Calculated properties

With r2SCAN meta-GGA, we obtain for tin germanide (SnGe) (C2/m) (at 2 gigapascals) (remark: without LO-TO splitting) a top optical phonon of 276 cm-1.

Calculations on SiGe₇ (P4̄m2) (uniaxial strain ε = -1% along [110]) with PET-OMAD-S (machine-learned potential) (remark: without LO-TO splitting) yield a top optical phonon of 383 cm-1.

With HSE06 hybrid DFT, we obtain for iron nickel zinc nitride (FeNi₂ZnN) (P4/mmm) (remark: doubtful: the cells may be in different spin or electronic states, so their differences needn't come from the stated change; without LO-TO splitting) a top optical phonon of 654 cm-1.

Calculations on Hf5Ag (P4/mmm) with HISS (remark: without LO-TO splitting) yield a top optical phonon of 149 cm-1.

Calculations on Cu3Au-type VPt₃ (uniaxial strain ε = +3% along [001]) with CHGNet 0.3.0 (machine-learned potential) (remark: without LO-TO splitting) yield a top optical phonon of 126 cm-1.

Calculations on Hf2Sn (Cmmm) (+2% biaxial strain in the (100) plane) with DFT (PBEsol) (remark: without LO-TO splitting) yield a top optical phonon of 174 cm-1.

Calculations on La₃Y₃Zn₃Mg₂Al (Imm2) with MACE-MPA-0 (machine-learned potential) (remark: without LO-TO splitting) yield a top optical phonon of 212 cm-1.

Calculations on the Li-Al compound Li₂Al (Cmcm) (lattice parameters set to Li₂Ga values) with r2SCAN meta-GGA (remark: without LO-TO splitting) yield a top optical phonon of 453 cm-1.

Calculations on MgTi5 (P-6m2) (at 10 GPa) with HSE06 hybrid DFT (remark: without LO-TO splitting) yield a top optical phonon of 329 cm-1.

Calculations on the Ag-Al compound AgAl₄ (I4/m) with DFT (PBEsol) (remark: without LO-TO splitting) yield a top optical phonon of 292 cm-1.

With rev-vdW-DF2, we obtain for CdI2-type SiS₂ (at 4.5 gigapascals) (remark: without LO-TO splitting) a top optical phonon of 570 cm-1. When SiS2 (bulk chain structure of edge-sharing tetrahedra, Ibam) at ambient pressure is measured, the highest zone-centre phonon is 630 cm⁻¹ (Raman).

With r2SCAN meta-GGA, we obtain for Be₂Zn₂STe₃ (P4̄m2) (remark: without LO-TO splitting) a top optical phonon of 494 cm-1.